| Formula | Space group | Case | Functional | Result | measured |
|---|---|---|---|---|---|
| K2CdO2 | I4/mmm, no. 139 | - | PBE | volume 22.4 Å³/atom | K2CdO2 (Pbcn): volume 19.20 Å³/atom (diffraction) |
| sodium tantalum oxide | R3c, no. 161 | - | r²SCAN | formation energy -2.90 eV/atom | NaTaO3 (orthorhombic perovskite, Pnma): formation enthalpy -1378 kJ/mol, or -2.856 eV/atom (powder, 298 K, oxide melt solution calorimetry with thermochemical cycle) |
| silver(I) iodide | P3m1, no. 156 | - | r2SCAN+D4 | volume 31.9 Å³/atom | AgI (P6mm): volume 34.45 Å³/atom (diffraction) |
| Sc3CrN4 | Pm-3m, no. 221 | - | PBE | magnetic moment 0.00 μB/atom | - |
| Co6Ga2Se7S2 | F222, no. 22 | - | r²SCAN | energy above competing phases 34 meV/atom | - |
| KReI6 | P-1, no. 2 | - | r2SCAN+rVV10 | volume 37.6 Å³/atom | - |
| Ta2NbS6 | P63/mcm, no. 193 | - | PBE | formation energy -1.06 eV/atom | - |
| C14 FeBe2 | - | spin-unpolarized | r²SCAN | density 5.06 g/cm³; cohesive energy 4.09 eV/atom; states at Fermi level 1.097 per eV per atom | FeBe2 (P63/mmc): density 4.632 g/cm³ (X-ray density) |
| CeRhAl4Si2 | P4/mmm, no. 123 | - | r²SCAN | volume 17.8 Å³/atom | - |
| KNa3SiO4 | P-1 | - | r²SCAN | formation energy -2.25 eV/atom | - |
| MnCO3 | Pnma | - | r2SCAN+U | volume 9.9 Å³/atom | MnCO3 (R-3c): volume 10.29 Å³/atom (295 K, diffraction) |
| BeC2O | P-6m2, no. 187 | - | PBE | density 1.64 g/cm³; energy above competing phases 143 meV/atom; cohesive energy 6.87 eV/atom; states at Fermi level 0.00 per eV per atom | - |